Computed values

[DFT (r2SCAN)] monoclinic LaLuY₂O₆ (Cm): shortest interatomic distance = 2.193 Å
[DFT-LDA] tetragonal AlCu (P4/mmm), Ag substituting for Al (Ag_{Al}), 1 in every 16 substituted: N(E) within ~0.4 eV of E_F = 0.257 states/eV per atom
[PBE+D3] Ba2Ag2CS (P-6m2), neutral Li interstitial, 24-atom cell, from the pure elements (remark: doubtful: it includes the strain energy of another functional's geometry): formation energy = 1.46 eV
[DFT-LDA] orthorhombic V₂WGe₆ (001) (C222), 19.9 Å thick film (remark: doubtful: it includes the strain energy of another functional's geometry): surface energy per unit area = 1.74 J/m2
[DFT (PBEsol)] ordered InSe₀.₅S₀.₅, P substituting for Se (P_{Se}) in a sheet, 1 in every 9 substituted (remark: doubtful): EA = 5.71 eV
[DFT (PBE)] α-PbF2 (Pnma), (001) surface, 11.5 Å film: surface energy per unit area = 0.16 J/m2
[DFT (r2SCAN)] Ti (P6/mmm), (0001) surface, 12.1 Å film: surface energy per unit area = 2.03 J/m2; vs experiment: Ti (phase not stated): mean surface energy 1.7 J/m² (high temperature, printed temperature unit doubtful)
[PBEsol+SOC] tetragonal Tl₂Te₅ (I4/m) (remark: doubtful: it includes the strain energy of another functional's geometry): E_f = -0.01 eV per atom
[PET-OMAD-S+D3(BJ) (machine-learned potential)] trigonal GaAl₂As₃ (112̄0) (P3m1), 10.1 Å thick film: surface energy per unit area = 1.02 J/m2
[DFT (r2SCAN)] cubic titanium orthosilicate (TiSiO₄) (F4̄3m), neutral O vacancy (V_{O}), 24 atoms per supercell, pure elements as reference (remark: doubtful: it includes the strain energy of another functional's geometry): formation energy = 6.10 eV
[optB88-vdW] GeSi5 (P3m1), (11-20) surface, 5.9 Å film, hydrogen-capped: EA = 3.44 eV
[DFT (PBE)] orthorhombic niobium pentoxide (Nb₂O₅) (Pbam): average volume per atom = 17.8 Å3/atom; vs experiment: Nb2O5 (C2/c): volume 11.91 Å³/atom (diffraction)
[PW91] tetragonal red lead (Pb₃O₄) (P4₂/mbc), neutral O vacancy (V_{O}) (site 2 of 2), 28-atom host supercell: calculated largest E_g near the Fermi energy = 0.997 eV, calculated ε(lowest unoccupied) − ε(highest occupied) = 0.997 eV; vs experiment: Pb3O4 (P42/mbc): band gap 2.1 eV (n-type)
[PET-MAD-S 1.6 (machine-learned potential)] trigonal Sn₄Cu₃Au (P3̄m1) (remark: doubtful: the cell and its end members may not have kept one structure): mixing enthalpy with respect to P63/mmc SnCu and P63/mmc SnAu = -9.926 meV per atom
[DFT (PBEsol)] rammelsbergite (nickel diarsenide) (Pnnm), Mn substituting for Ni (Mn_{Ni}), 25% Mn substitution: N(E) within ~0.4 eV of E_F = 0.342 states/eV per atom
[DFT (PBE)] stannite Cu2MnSnS4 (I-42m), Br substituting for S, 6.25% Br: N(E) within ~0.4 eV of E_F = 0.204 states/eV per atom, spin polarization around the Fermi energy = 2.66 %, total spin moment per cell = 18.97 μB, largest atomic spin magnetic moment = 3.918 μB
[HSE06@PBE] monoclinic ordered Ga₀.₇₅Al₀.₂₅P₀.₂₅As₀.₇₅ (010) (Cm), 4.0 Å thick film: EA = 3.40 eV
[DFT (r2SCAN)] crednerite CuMnO₂, Cd substituting for Mn (Cd_{Mn}), 1 in every 9 substituted (remark: not the ground state; doubtful: it includes the strain energy of another functional's geometry): energy of substitution = 2.52 eV
[DFT (PBEsol)] tetragonal ordered Hf₀.₅Zr₀.₅SiO₄ (I4̄m2), neutral Si vacancy (V_{Si}) (site 1 of 2), 36-atom host supercell: total spin moment per cell = 4 μB, largest atomic spin magnetic moment = 0.705 μB
[PBE+D3] tetragonal ordered Mg₀.₅Cd₀.₅Se (110) (I4̄2d), 8.5 Å thick film (remark: doubtful: it includes the strain energy of another functional's geometry): surface energy per unit area = 0.53 J/m2
[DFT (r2SCAN)] rhombohedral MgPbO₃ (R3c), Ag substituting for Mg (Ag_{Mg}), 25% Ag substitution: total spin moment per cell = 1.048 μB, largest atomic spin magnetic moment = 0.470 μB
[HSE06@PBE] rhombohedral BiSbSe₂Te (R3̄m), atomically thin sheet, layer count 2: calculated band gap = 0.82 eV; vs experiment: bulk BiSbSe2Te (phase not stated): band gap 0.3 eV (single crystal, approximate, bulk gap of topological insulator)
[DFT (PBE)] tetragonal In₃P₂As (100) (I4̄m2), 6.4 Å thick film: nearest-neighbor distance averaged over all atoms = 2.588 Å, film thickness measured between the outermost atomic centers = 4.885 Å, shortest interatomic distance = 2.553 Å
[DFT (PBEsol)] Hf3CN2 (Immm), (001) surface, 19.3 Å film: N(E) within ~0.2 eV of E_F = 0.304 states/eV per atom
[DFT (PBE)] monoclinic Al₂InGa₃N₆ (C2/m) (remark: doubtful): static ε_r = 101.4
[DFT (r2SCAN)] CuPt-ordered GaAlAs2 (R3m), (11-20) surface, 16.0 Å film: ionization potential (IP) = 5.41 eV
[DFT (PBEsol)] orthorhombic La₂GaAl₂As (Imm2), neutral As-on-Ga antisite defect (As_{Ga}), 30 atoms per supercell, pure elements as reference: formation energy = -0.20 eV
[PBE+D3] rhombohedral InGaNAs (R3m) (remark: doubtful): Fermi velocity averaged over the Fermi surface = 3.744 10⁵ m/s
[DFT (PBEsol)] monoclinic H₄MnO₂Cl₂ (C2/m) (remark: not the ground state): largest atomic spin magnetic moment = 4.456 μB
[DFT (r2SCAN)] rhombohedral ordered In₀.₅Al₀.₅P₀.₅As₀.₅ (112̄0) (R3m), 10.1 Å thick film: calculated E_g (direct) = 1.612 eV
[DFT-LDA] HfTe2 (C2/m): N(E) within ~0.4 eV of E_F = 0.285 states/eV per atom
[PET-MAD-S 1.6 (machine-learned potential)] SnCdSeTe (R3m), (11-20) surface, 6.5 Å film: surface energy per unit area = 0.18 J/m2